Simulation summary

DFT-r2SCAN predicts that Cu3MnTe2S2 in Cmm2 has a mass density of 5.26 g/cm3, a formation energy ΔEcp relative to the most competing phases of 72 meV/atom, an E_coh of 3.49 eV/atom and a density of states at the Fermi level of 0.37 per eV per atom. DFT-PBEsol gives Ti3Ru4B3 in P63mc a net magnetization of 0.00 μ_B/atom. PBEsol+DMFT at 600 K with a fixed double counting, paramagnetic predicts that IrMn3H in P63/mmc, #194 (double counting: fixed, kelvin: 600) has an Eg (DMFT, paramagnetic) of 0.0 eV, a largest persistent on-site moment along one axis in the paramagnetic DMFT solution of 3.3 μ_B and a largest DMFT instantaneous on-site magnetic moment (z component) of 3.52 μ_B. DFT-r2SCAN predicts that zircon-type ScPO4 in I41/amd has an average volume per atom of 10.5 Å³/atom. In the lab, it shows a volume of 10.43 Å³/atom (diffraction). DFT-r2SCAN predicts that Rh2YGe2 in I4/mmm, #139 has a K0 of 145 GPa. DD-r²SCANH with spin-orbit coupling gives MgSn2O5 in Cm a calculated band-gap energy of 5.11 eV. DFT-PBE predicts that TiCs2N2 in Ibam, #72 has an E_f of -0.59 eV/atom. DD-RSH-CAM with spin-orbit coupling predicts that AgCsCl2 in P4/mbm, #127 has a calculated band-gap energy of 5.22 eV. In the lab, AgCsCl2 (Cmcm) shows a band gap of 4.17 eV (powder, UV-vis absorption). r²SCAN+U+rVV10 predicts that V2CrI6 in C2/m, #12 (remark: the magnetic order is undecided) has a net magnetization of 1.11 μ_B/atom. DFT-r2SCAN predicts that CuMnLaSi2 in I-4m2, #119 has a maximum local magnetic moment of 3.56 μ_B, a volume magnetization μ0M of 0.51 T, an absolute value of the spin polarization at EF of 32 % and an energetic preference for ferromagnetism over the lowest-lying alternative ordering of 50 meV per magnetic atom. HSEsol predicts that HgCsSb in P-6m2, #187 has an average volume per atom of 39.1 Å³/atom. DFT-HSE06 gives ZnMgCaN2 in P3m1, #156 a calculated lowest direct bandgap of 2.38 eV and a mass density of 4.15 g/cm3. As measured, ZnMgCaN2 (alloy, P-3m1) has a band gap of 2.45 eV (300 K, band-to-band photoluminescence peak). DFT-r2SCAN gives CuCs3O3 in P-1, #2 (no spin) a mass density of 5.31 g/cm3 and an E_coh of 3.22 eV/atom. DFT-r2SCAN predicts that Pb6PdBa in I4/m, #87 has a calculated band-gap energy of 0.00 eV. rev-vdW-DF2 predicts that Mo3SeCl7 in P3m1 has an average volume per atom of 22.1 Å³/atom. r²SCAN+rVV10 gives CaIBr (calcium bromide iodide) in Pnma, #62 a calculated band-gap energy of 4.25 eV. r²SCAN+rVV10 gives TiHoO3Cl in C2/m, #12 a mass density of 5.64 g/cm3 and a formation energy ΔEcp relative to the most competing phases of -20 meV/atom. DFT-r2SCAN predicts that Ni6Ga2Al5 in P4/mmm has an E_f of -0.58 eV/atom. r²SCAN+U gives TiCo2Mg4O8 in I4/mmm, #139 a mass density of 4.29 g/cm3 and a formation energy ΔEcp relative to the most competing phases of 36 meV/atom. DFT-r2SCAN gives LiVO2 in C2/m a mass density of 4.25 g/cm3, a formation energy ΔEcp relative to the most competing phases of 32 meV/atom and an E_coh of 5.53 eV/atom. In experiments on LiVO2 (R-3m), the density is 4.4 g/cm³. DFT-r2SCAN gives Ru2SrSi2 in I4/mmm, #139 (no spin) an average volume per atom of 18.4 Å³/atom. DFT-r2SCAN predicts that LiLaAl in Imma has an E_f of -0.26 eV/atom. DFT-HSE06 gives KLi6AsSe2 in R-3m a calculated lowest direct bandgap of 2.64 eV. DFT-r2SCAN predicts that Ni3Rh5Pt in Cmmm has an E_f of 0.00 eV/atom.